crystal & space group & case & theory & remark & average volume per atom [A^3/atom] & measured \\
\hline
CoRuHf$_3$Si$_4$ & Cm, #8 & - & r2SCAN & - & 15 & - \\
TiCr2AlC2 & P63/mmc & - & MACE-MPA-0 (machine-learned potential) & - & 11 & - \\
MgHg5Te6 & P3m1 & +0.5% uniaxial strain along [11-20] & PBEsol & - & 34 & - \\
Ba$_2$AuS$_2$Br & R$\bar{3}$m, #166 & - & SevenNet-0 (machine-learned potential) & - & 38 & - \\
Cu$_2$ZnGeSTe$_3$ & Amm2, #38 & at p = 1.5 GPa & r2SCAN & - & 24 & - \\
Sr4Bi2S & I4/mmm & - & HSE06 & - & 38 & - \\
Ca2Ni6Cu3Ag & Imm2 & +0.75% uniaxial strain along [001] & MACE-MPA-0 (machine-learned potential) & - & 15 & - \\
La$_3$BiSe$_2$ & P$\bar{3}$m1, #164 & +1% isotropic strain within the (0001) plane & r2SCAN & - & 31 & - \\
Mg4HgTe5 & R-3m & at 1 GPa & r2SCAN & - & 26 & - \\
SnO2 & I-42d & - & PBEsol & - & 22 & SnO2 (P42/mnm): volume = 11.92 Å³/atom (diffraction) \\
In$_3$GaBSb$_5$ & R3m, #160 & uniaxially strained by -2% along [0001] & PBEsol & - & 30 & - \\
Na2LiCa6N3Te3 & C2/m & - & PET-OMat-S (machine-learned potential) & - & 22 & - \\
In$_3$Al$_3$As$_4$P$_2$ & Cm, #8 & - & PET-OMAD-S (machine-learned potential) & - & 24 & - \\
ordered Al$_{0.8}$In$_{0.2}$P$_{0.4}$Sb$_{0.6}$ & Imm2, #44 & uniaxially strained by -0.75% along [001] & r2SCAN & - & 27 & - \\
Ti$_6$Si$_2$BC & C2/m, #12 & -1% isotropic strain within the (001) plane & PBEsol & - & 13 & - \\
HfTi$_2$W$_2$N$_5$ & R3m, #160 & - & SevenNet-l3i5 (machine-learned potential) & doubtful: it relaxed to a cell whose proportions differ from the given one's by over 8% & 10 & - \\
SrCr7O12 & Im-3 & - & PBEsol & - & 10 & - \\
FeCo10Ni & Pmm2 & at 15 GPa & PET-OMat-S (machine-learned potential) & - & 10 & - \\
CrMn2I6 & C2/m & -0.5% biaxial strain in the (001) plane & r2SCAN+rVV10 & - & 33 & - \\
ordered PdGeTe$_{0.5}$Se$_{0.5}$ & P2$_1$, #4 & - & r2SCAN & - & 20 & - \\
CsCd$_4$Bi$_3$ & P4/mmm, #123 & uniaxially strained by +1.2% along [110] & r2SCAN & - & 34 & - \\
Hf$_4$SnS$_3$Se$_7$ & P3m1, #156 & uniaxially strained by +0.8% along [1$\bar{1}$00] & PET-MAD-S 1.6+D3(BJ) (machine-learned potential) & - & 25 & - \\
BaCrS$_2$ & P4/nmm, #129 & +3% isotropic strain within the (001) plane & MACE-MPA-0 (machine-learned potential) & - & 26 & - \\
B-Ta$_2$O$_5$ & - & - & PBEsol & - & 12 & Ta2O5 (Pmmm): volume = 12.73 Å³/atom (diffraction) \\
wurtzite-stannite ZnCu$_2$GeS$_4$ & Pmn2$_1$, No. 31 & [010] axis strained uniaxially by +0.8% & MACE-MPA-0+D3(BJ) (machine-learned potential) & - & 18 & - \\
ordered In$_2$P$_{0.5}$Sb$_{0.5}$Bi & I$\bar{4}$, #82 & - & r2SCAN & - & 34 & - \\
In3Al2N2As3 & R3m & - & MACE-MPA-0 (machine-learned potential) & - & 21 & - \\
Pt$_4$CoCu$_3$O$_8$ & R$\bar{3}$m, #166 & - & PBEsol & - & 11 & - \\
Y8S3 & R-3m & - & r2SCAN & - & 28 & - \\
UAgAl & P6$_3$/mmc, #194 & - & PBEsol & - & 19 & - \\
HfTi$_2$Ga$_4$ & Immm, #71 & at p = 16 GPa & HISS & - & 15 & - \\
PdB$_2$SiO$_6$ & R$\bar{3}$, #148 & - & GAM & - & 9 & - \\